DFT results

We ran HSEsol+SOC on orthorhombic ordered Ba0.5Ca0.5IrGe3 [No. 38] (under 9 GPa) and found that its calculated energy gap is 0.0 eV.

We ran HISS on rhombohedral BiSrBaI [No. 160] and found that its calculated smallest valence-to-conduction band gap at the same k-point is 1.918 eV, its hole effective mass (harmonic mean over directions) is 0.522 m_0, its G_H is 12.07 GPa, its polycrystalline Young's modulus (Hill) is 30.42 GPa, its elastic constant C11 is 41.81 GPa and its elastic constant C12 is 14.26 GPa.

When rhombohedral ordered GaP0.2As0.6Sb0.2 [No. 160] is calculated with PET-OMat-S (machine-learned potential), the lowest zone-center optical phonon frequency (negative if imaginary) is 38.95 cm^-1.

When MoPd3 [I4/mmm] is calculated with PBEsol, the average volume per atom is 15 Å³ per atom.

When Ti2InZn [P4/mmm] is calculated with PET-OMat-S (machine-learned potential), the ΔE_f is -0.2 eV per atom.

When tetragonal YLa2Sc [No. 119] is calculated with PBEsol (remark: doubtful), the ρ(300 K) is 152 μΩ-cm.

When tetragonal SnYLa2 [No. 123] is calculated with PET-OMAD-S (machine-learned potential), the elastic constant C44 is 32.84 GPa, the polycrystalline Poisson's ratio ν (Hill average) is 0.263, the isotropic aggregate V_P is 3.499 km s⁻¹, the aggregate shear-wave velocity V_S is 1.983 km s⁻¹ and the elastic Debye temperature θ_D is 214.6 K.

When rhombohedral GaBiSbInO6 [No. 146] (under 2 GPa) is calculated with r2SCAN, the average volume per atom is 13 Å³ per atom.

When trigonal ordered Ga0.5Al0.5Te0.5S0.5 [No. 156] ((0001) plane strained biaxially by -2.4%, remaining dimensions unchanged) is calculated with rev-vdW-DF2, the E_strain is 10.83 meV/atom and the avg. in-plane stress (+ = tension) is -2.878 GPa.

When tetragonal TiHfN2O [No. 107] ((110) biaxial strain, ε = +1.6%) is calculated with BLYP+U, the lowest zone-center optical phonon frequency (negative if imaginary) is 164.1 cm^-1, the mean clamped-ion dielectric constant is 6.486 and the directionally averaged long-wavelength refractive index is 2.547.

When tetragonal TaBiO4 [No. 88] is calculated with MACE-MPA-0+D3(BJ) (machine-learned potential) (remark: without LO-TO splitting), the ω_max(Γ) is 769 cm^-1.

We ran HSE06 on orthorhombic Cs2H2FCl3 [No. 42] (under uniaxial strain of -2.4% in the [100] direction) and found that its calculated smallest valence-to-conduction band gap at the same k-point is 6.224 eV.

When trigonal SnGe5Se5Te [No. 156] is calculated with LDA, the lowest zone-center optical phonon frequency (negative if imaginary) is 37.84 cm^-1.

When trigonal ordered TlGaS1.5Te0.5 [No. 156] is calculated with LDA, the lowest zone-center optical phonon frequency (negative if imaginary) is 14.81 cm^-1.

We ran PBEsol+DMFT on Y2RuNiZn [Imm2] (+1% biaxial strain in the (001) plane) and found that its maximum dynamically screened moment of a d shell in the paramagnetic state is 0.090 Bohr magnetons, its largest instantaneous d-shell moment m_inst is 1.448 Bohr magnetons and its quasiparticle mass enhancement is 1.137.

When cubic Cu3SbS4 [No. 215] (under uniaxial strain of -2.4% in the [111] direction) is calculated with PBEsol, the average DOS within approximately ±0.2 eV of the Fermi level is 0.292 states/eV per atom, the E_strain is 2.887 meV/atom and the axial stress under uniaxial loading (tensile positive) is -1.995 GPa.

We ran optB88-vdW on orthorhombic Al5RuTi2 [No. 65] and found that its average DOS within approximately ±0.2 eV of the Fermi level is 0.659 states/eV per atom.

When AgAlTe2 [I-42d] is calculated with r2SCAN, the average volume per atom is 31 Å³ per atom. Measurements on AgAlTe2 (I-42d) find a volume of 29.31 Å³/atom (diffraction).

When cubic Co4RhNb [No. 216] is calculated with RPA@PBEsol (remark: doubtful: it includes the strain energy of another functional's geometry), the ΔE_f is -0.1 eV per atom.

When tetragonal WMgO4 [No. 88] is calculated with HSE06, the calculated energy gap is 4.5 eV. When WMgO4 (wolframite, P2/c) is measured, the band gap is 4.06 eV (direct, optical absorption).

We ran HSE06+D3(BJ) on hexagonal ordered Ge0.5Si0.5C [No. 187] (under uniaxial strain of +0.5% in the [11-20] direction) and found that its calculated smallest valence-to-conduction band gap at the same k-point is 2.322 eV, its E_strain is 0.498 meV/atom and its axial stress under uniaxial loading (tensile positive) is 2.334 GPa.

When tetragonal FeSi2 ((001) plane strained biaxially by -2.4%, remaining dimensions unchanged) is calculated with r2SCAN, the average DOS within approximately ±0.2 eV of the Fermi level is 0.343 states/eV per atom, the mean Fermi velocity ⟨v_F⟩ is 2.873 10⁵ m/s, the E_strain is 21.38 meV/atom and the avg. in-plane stress (+ = tension) is -12.40 GPa.

When cubic InBa2PO6 [No. 225] ((001) biaxial strain, ε = +1.5%) is calculated with DD-r2SCANH, the calculated smallest valence-to-conduction band gap at the same k-point is 3.006 eV.

When Ga2BiSbSe8 [Cmmm] is calculated with TASK, the calculated energy gap is 0.0 eV.

When Rb3Cu2I5 [Immm] is calculated with HSE06, the highest Γ-point phonon frequency of the simulation cell is 158.3 cm^-1.

We ran PET-MAD-S 1.6+D3(BJ) (machine-learned potential) on trigonal ZnCd5Se3Te3 [No. 156] and found that its average volume per atom is 30 Å³ per atom.

When Ca3WO6 [C2/m] is calculated with HSE06+BSE, the ground-state direct-exciton binding energy is 1.157 eV, the lowest dipole-allowed exciton energy is 4.042 eV and the refractive index n at 589 nm with electron-hole interaction is 2.176.

We ran HSE06 on Y2HfTi3Ir4 [C222] (-1.6% uniaxial strain along [100]) and found that its average DOS within approximately ±0.2 eV of the Fermi level is 0.765 states/eV per atom, its E_strain is 2.664 meV/atom and its axial stress under uniaxial loading (tensile positive) is -2.498 GPa.

When orthorhombic WN [No. 62] is calculated with PBEsol, the average volume per atom is 10 Å³ per atom. In experiments on WN (P-6m2), the volume is 10.23 Å³/atom (diffraction).

When rhombohedral Sn2Hg2MgSe5 [No. 160] is calculated with HSE06, the average DOS within approximately ±0.2 eV of the Fermi level is 0.126 states/eV per atom.

We ran PET-MAD-S 1.6+D3(BJ) (machine-learned potential) on tetragonal In2AsBi [No. 122] and found that its G_H is 21.43 GPa, its polycrystalline Young's modulus (Hill) is 55.81 GPa, its elastic constant C11 is 64.67 GPa, its elastic constant C12 is 37.85 GPa, its elastic constant C13 is 38.12 GPa and its elastic constant C33 is 66.01 GPa.

When tetragonal LuYPAsO8 [No. 119] (lattice parameters set to YLuVAsO8 values) is calculated with r2SCAN (remark: without LO-TO splitting), the ω_max(Γ) is 1009 cm^-1.